Calculated properties

HSE06 predicts that KNaAg2C4N4 (P2/m) (4 GPa) has a theoretical minimum direct band gap of 4.071 eV. HSE06 predicts that Pb2SSe (C2/m) (under biaxial strain of -3% in the (001) plane) has a theoretical minimum direct band gap of 0.603 eV. As measured, unstrained PbS0.5Se0.5 (alloy, Fm-3m) has a band gap of 0.33 eV (300 K). r²SCAN+rVV10 gives Sc2Si2Se7 (C2/m) a theoretical minimum direct band gap of 1.370 eV. SOGGA11-X predicts that KHO (Cmc21) has a theoretical minimum direct band gap of 7.453 eV. mTASK predicts that CsZn4P2As (P4/mmm) has a theoretical minimum direct band gap of 0.860 eV. HSE06 predicts that Pb3Cd2SeTe4 (R-3m) has a theoretical minimum direct band gap of 1.188 eV. PBEsol gives TlMgZnBO3Br2 (R3) a theoretical minimum direct band gap of 3.989 eV. r2SCAN predicts that BaZrF6 (Cmme) (+3% biaxial strain in (001), no Poisson relaxation) has a theoretical minimum direct band gap of 7.073 eV. DD-RSH-CAM predicts that KTl2TaO4 (Cm) has a theoretical minimum direct band gap of 5.003 eV. DD-r²SCANH predicts that Ca4Bi6O13 (Amm2) has a theoretical minimum direct band gap of 3.667 eV. In experiments on it, the band gap is 2.82 eV (powder, diffuse reflectance). HSE06 gives Ti3Si4C7 (R3m) (under biaxial strain of +1% in the (10-10) plane) a theoretical minimum direct band gap of 1.966 eV, a strain energy Es of 3.117 meV/atom and a ⟨σ∥⟩ (tension positive) of 4.334 GPa. HSE06 gives Hf3SnO8 (I-42m) (under biaxial strain of +2.4% in the (001) plane) a theoretical minimum direct band gap of 5.125 eV. HSEsol gives Ag2CuAsSe4 (I-4) a theoretical minimum direct band gap of 0.543 eV and a reciprocal of the direction-averaged inverse hole effective mass of 0.167 m₀. DD-RSH-CAM gives RbK2InCl4 (P2/m) a theoretical minimum direct band gap of 6.020 eV. HSE06 gives Li4SrP2 (R-3m) a theoretical minimum direct band gap of 2.483 eV. HSE06 gives InAlSb2 (Pmm2) a theoretical minimum direct band gap of 1.119 eV.